Simulation summary

Calculations on In_Zn in stannite-type Cu2ZnSiS4 (substitution level 1/4) with HSE06 (remark: doubtful) yield a cell spin magnetic moment of 0.500 Bohr magnetons and a largest single-site spin moment (m_max) of 0.169 Bohr magnetons. With HSE06, we obtain for a (11-20)-oriented trigonal InB3N4 surface [P3m1, #156] (film 4.1 angstroms in thickness) an average nearest-neighbor distance ⟨d_NN⟩ of 1.562 Å, a film thickness measured between the outermost atomic centers of 3.546 Å and a closest atom–atom distance of 1.419 Å. Calculations on Ge_In in orthorhombic YSc2InN4 [Pmmm, #47] (substitution level 1/4) with LAK (remark: doubtful: it includes the strain energy of another functional's geometry) yield a substitutional energy of 1.81 eV. With PBEsol, we obtain for wurtzite-derived Zn2SbN3 a V/N of 12.9 A^3/atom. Calculations on a (0 1 0)-oriented orthorhombic Hg2ZnS3 surface [Cmc21, #36] (film 3.5 angstroms in thickness) with HSEsol (remark: doubtful: it includes the strain energy of another functional's geometry) yield a surface energy γ of 0.23 J m⁻². Calculations on a (1 0 0)-oriented orthorhombic YCoSn surface [Pnma, #62] (film 14.4 angstroms in thickness) with r²SCAN+rVV10 yield a WF of 4.39 eV. Calculations on Cu4C4N4TeSeS2 [Cm] with PBEsol yield a V/N of 18.7 A^3/atom. With r2SCAN, we obtain for neutral Ir_Pd (site 1 of 2) in tetragonal IrPd3 [I4/mmm, #139] (32-site supercell, μ_Ir at the Ir-rich limit) a ΔE_f of 0.27 eV. With r²SCANh, we obtain for monoclinic Ag2BiO3 [Pc, #7] a computed energy band gap of 1.75 eV. Experiment gives Ag2BiO3 (Pnn2) an optical gap of 1.25 eV (roughly, at an unstated temperature, by spectroscopic ellipsometry, on a polycrystal). Calculations on neutral Te_i in trigonal ZrTaSe2Te2 [P-3m1, #164] (24-atom simulation cell) with MS2 yield a density of electronic states g(E) within roughly 0.4 eV on either side of the Fermi level of 0.414 states/eV per atom. Calculations on a film with its surfaces parallel to the (110) planes of ScAuAg (approx. thickness 7 Å, Cd instead of the outermost Ag) with WC yield a computed energy band gap of 0.00 eV. With rev-vdW-DF2, we obtain for Al_Sn in trigonal SnZrNb2S8 [P3m1, #156] (substitution level 1/4) a density of electronic states g(E) within roughly 0.4 eV on either side of the Fermi level of 0.435 states/eV per atom. Calculations on tetragonal Co3PdNi3 [I4mm, #107] with r2SCAN yield a lattice parameter a of 2.532 Å, a lattice parameter c of 24.74 Å, a density ρ of 9.616 g/cc, an average nearest-neighbor distance ⟨d_NN⟩ of 2.471 Å and a closest atom–atom distance of 2.445 Å. Calculations on a (1 0 0)-oriented tetragonal LaBiO2Te surface [I4mm, #107] (film 6.1 angstroms in thickness) with r²SCAN+D4 yield a computed minimum direct band gap of 0.381 eV. Calculations on a (1 1 0)-oriented tetragonal MnGe4Se5 surface [I4, #79] (film 12.3 angstroms in thickness) with HSE06 yield a magnetic moment per atom of 0.50 μ_B/atom. With r2SCAN, we obtain for neutral V_Ni in trigonal Ti3Pt2NiSi3 [P3m1, #156] (36-atom simulation cell) a computed largest energy gap near the Fermi level of 0.647 eV and a computed HOMO-LUMO energy gap ΔE_HL of 0.647 eV.